Calculated properties

Sb2STe2, sheet by r2SCAN+D3(BJ) => calculated direct band gap 0.968 eV
Sb$_4$Se$_3$Te$_3$, freestanding sheet, biaxial in-plane strain ε = -3% by DFT (PBEsol) => VBM depth below vacuum 4.83 eV
rhombohedral SbWAs$_3$ (R$\bar{3}$c) by PET-MAD-S 1.6 (machine-learned potential) => cell volume per atom 21.5 Å³ per atom
monoclinic SnGeSiN$_4$ (P2$_1$/m), biaxial ε$_∥$ = -1%, (001) plane by revPBE+D3(BJ) => calculated band gap 2.08 eV
Mo4S2Se3Te3 (P3m1) by DFT-LDA => ΔH$_f$ -0.56 eV/atom
monoclinic InAlSb$_2$ (Cm), +1.5% biaxial (010) strain at constant perpendicular cell length by HSE06@PBE => calculated band gap 0.88 eV
monoclinic In$_3$P$_2$As (Cc), -0.5% uniaxial strain parallel to [001] by DFT (PBE) => calculated band gap 0.30 eV
trigonal Cu$_2$MgHfS$_4$ (P$\bar{3}$m1) by DFT (PBE) => cell volume per atom 21.1 Å³ per atom
SnSiO4 (P2) by MS2 (remark: doubtful) => harmonic average of the effective mass of holes over crystal directions 3.323 m_0
orthorhombic FeCoPtNi (Pmmm), -1.6% uniaxial strain parallel to [001] by EAM (force field) => strain energy 0.619 meV/atom, uniaxial stress (tension positive) -0.981 GPa
trigonal WZrS$_3$Se (P3m1), biaxial ε$_∥$ = -2.4%, (0001) plane by PBE+D3(BJ) => calculated band gap 0.00 eV
AgAlS2 (P3m1) by PBE+D3(BJ) => cell volume per atom 17.9 Å³ per atom [experimental value: volume = 18.14 Å³/atom (diffraction)]
hexagonal SnC (P6$_3$mc), -3% uniaxial strain parallel to [1$\bar{1}$00] by DFT (PBEsol) => effective mass of electrons 0.10 m_0
AlInO3 (R3c), -3% uniaxial strain along [11-20] by LAK => calculated direct band gap 3.663 eV
monoclinic YScAl$_2$N$_4$ (C2/m) by WC => harmonic average of the effective mass of holes over crystal directions 0.467 m_0
rhombohedral Li$_2$HfMoO$_6$ (R3), biaxial ε$_∥$ = -1.6%, (0001) plane by PET-OMat-S (machine-learned potential) => strain energy 5.733 meV/atom, average in-plane normal stress (+ tensile, − compressive) -5.020 GPa
monoclinic Y$_2$GaAl$_3$N$_6$ (Cm) by PBE0@PBE => calculated band gap 4.08 eV
tetragonal Li$_4$AsH (I4$_1$/a) by PW91 => calculated direct band gap 1.442 eV
Hf4NbN5 (I4/mmm) by optB88-vdW (remark: doubtful: it includes the strain energy of another functional's geometry) => ΔH$_f$ -1.79 eV/atom
trigonal VMoSe$_2$Te$_2$ (P3m1) by PBE+D3(BJ) => DOS within ~0.2 eV of E$_F$ 0.280 states/eV per atom, spin polarisation in the vicinity of the Fermi level -39.64 %, maximum site-projected spin moment 0.771 Bohr magnetons
Cu2YGaS4 (I-4) by DFT (PBEsol) (remark: doubtful) => harmonic average of the effective mass of holes over crystal directions 1.612 m_0
monoclinic Al$_4$As$_3$Sb (Cm) by SevenNet-0+D3(BJ) (machine-learned potential) => shear modulus (VRH average) 27.16 GPa, modulus of elasticity (Hill average) 71.83 GPa, ν$_{VRH}$ 0.323, empirically estimated Vickers hardness 4.101 GPa, aggregate compressional wave velocity V$_P$ 5.145 km s⁻¹, transverse elastic wave velocity in the polycrystal 2.634 km s⁻¹
beta-Cu2HgI4 (I-42m), +2.4% biaxial strain in the (100) plane by GFN1-xTB (tight binding) => cell volume per atom 34.3 Å³ per atom [experimental value: unstrained Cu2HgI4 (I-42m): volume = 32.45 Å³/atom (diffraction)]
monoclinic TaNbAsP (Cm) by DFT (PBEsol) => ΔH$_f$ -0.86 eV/atom
monoclinic ZrNbRu$_2$Si$_2$ (Pm), biaxial ε$_∥$ = -1%, (010) plane by r2SCAN meta-GGA => DOS within ~0.4 eV of E$_F$ 0.530 states/eV per atom, strain energy 2.090 meV/atom, average in-plane normal stress (+ tensile, − compressive) -2.609 GPa
cubic CuTe (F$\bar{4}$3m) by DFT (PBEsol) (remark: without LO-TO splitting) => highest-frequency Γ mode without LO–TO splitting 192 1/cm
orthorhombic Pt$_2$GeSi (Pmn2$_1$), at 5 gigapascals by DFT (PBE) => DOS within ~0.2 eV of E$_F$ 0.240 states/eV per atom
cubic Hg$_4$Se$_3$S (P$\bar{4}$3m), biaxial ε$_∥$ = -1.2%, (001) plane by PBE+D3(BJ) => cell volume per atom 28.7 Å³ per atom
cubic SnSi$_7$ (P$\bar{4}$3m), cell parameters taken from GeSi$_7$ by r2SCAN meta-GGA => K$_0$ 112 GPa
rhombohedral PbFe$_2$TiO$_6$ (R3), biaxial ε$_∥$ = +1%, (0001) plane by DFT (PBEsol) => calculated band gap 0.76 eV
monoclinic InGa$_2$AlO$_6$ (Cm), biaxial ε$_∥$ = +1%, (001) plane by DFT (PBE) => cell volume per atom 11.8 Å³ per atom
monoclinic SnZr$_3$S$_2$Se$_6$ (Pm) by PET-MAD-S 1.6+D3(BJ) (machine-learned potential) => minimum optical phonon frequency ω$_{min}$ at the Γ point (imaginary modes negative) 24.26 1/cm